DFT results

Calculations on KNa₂IrBr₆ (R3) with r²SCAN+rVV10 yield an electron effective mass m* of 5.40 m_0.

Calculations on La3Mn2Ga9 (Immm) with DFT (r2SCAN) yield a mean Bader basin volume V_Bader of La of 22.3 Å^3, a mean Bader basin volume V_Bader of Mn of 15.7 Å^3 and a mean Bader basin volume V_Bader of Ga of 20.1 Å^3.

With DFT (r2SCAN), we obtain for ZnIrNbO₆ (P4₂nm) a VB1–VB2 splitting in the spin channel of the VBM of 0.21 eV.

With DFT (r2SCAN), we obtain for Ru₂MoGa (P4/mmm) a bulk modulus K of 265 GPa.

With r²SCAN+rVV10, we obtain for Cu2Mg2(PO4)2(OH)2·5H2O (C2/c) a stiffness matrix element C44 of 48.2 GPa, a stiffness matrix element C55 of 22.3 GPa, a stiffness matrix element C66 of 26.4 GPa, a stiffness matrix element C15 of -1.2 GPa, a stiffness matrix element C25 of 1.0 GPa and a stiffness matrix element C35 of -7.4 GPa.

Calculations on La5PtCu2 (I4/mcm) with DFT (r2SCAN) yield a magnetization M of 0.24 Bohr magnetons per atom.

When GdRu2 (P63/mmc) is measured, the formation enthalpy is -65.1 kJ/mol (powder, direct synthesis calorimetry). With DFT (r2SCAN), we obtain for GdRu2 (P63/mmc) a formation energy of -0.26 eV per atom.

With DFT (r2SCAN), we obtain for TiNbPdCu (P4mm) a magnitude of e²qQ/h at the Nb site of 22.8 MHz, a frequency of the uppermost Nb NQR line of 3.79 MHz, a V_zz at the Pd nucleus of -6.42 ×10²¹ V/m², an EFG asymmetry (Pd) of 0.00, a magnitude of e²qQ/h at the Pd site of 103 MHz and a frequency of the uppermost Pd NQR line of 30.8 MHz.

Calculations on AgIn₄Ga₂ (Cc) with DFT (r2SCAN) yield a density of states at the Fermi level of 0.36 per eV per atom.

Calculations on Ag₂NiMn₂S₆ (C2/m) with DFT (r2SCAN) yield a bulk-to-shear modulus ratio of 3.18, a speed of sound (longitudinal) of 3.90 km/s, a shear sound velocity of 1.84 km/s, a mean acoustic wave velocity of 2.07 km/s, a Debye temperature θ_D of 227 K and a minimum phonon thermal conductivity of 0.58 W/(m·K).

Calculations on Hf₂ZrNiIr₂Al₃ (Amm2) with DFT (r2SCAN) yield a G of 69.1 GPa, a modulus of elasticity of 183 GPa, a Poisson's ratio (μ) of 0.32, a theoretical density of 10.8 g/cm³, a modulus of hydrostatic compression of 172 GPa and an A^U of 2.2.

Calculations on Sb-121 Mossbauer data on Rb₂AgSbCl₆ (P2₁/c) with r²SCAN+rVV10 yield a Sb isomer shift relative to InSb of -10.44 mm/s, a Sb Mössbauer quadrupole coupling constant e²qQ of 0.22 mm/s, a V_zz at the Sb nucleus of -0.51 ×10²¹ V/m² and an EFG asymmetry (Sb) of 0.84.

With DFT (r2SCAN), we obtain for La₂AuC₂ (C2/c) a theoretical band-gap energy of 0.00 eV.

With DFT (r2SCAN), we obtain for BaNi₃Cu₂ (P6/mmm) a reflectance at a wavelength of 450 nm of 52 %, a reflectance at a wavelength of 550 nm of 56 %, a reflectance at a wavelength of 633 nm of 58 % and a reflectance at a wavelength of 650 nm of 57 %.

Calculations on Ag₂ZnIn (P4/mmm) with DFT (r2SCAN) yield a real part ε_1 of the complex permittivity for 633 nm light of -27 and an imaginary part of the relative permittivity at 633 nm of 26.

With DFT (r2SCAN), we obtain for Tl₂U₂O₇ (C2/m) an electron effective mass m* of 3.90 m_0.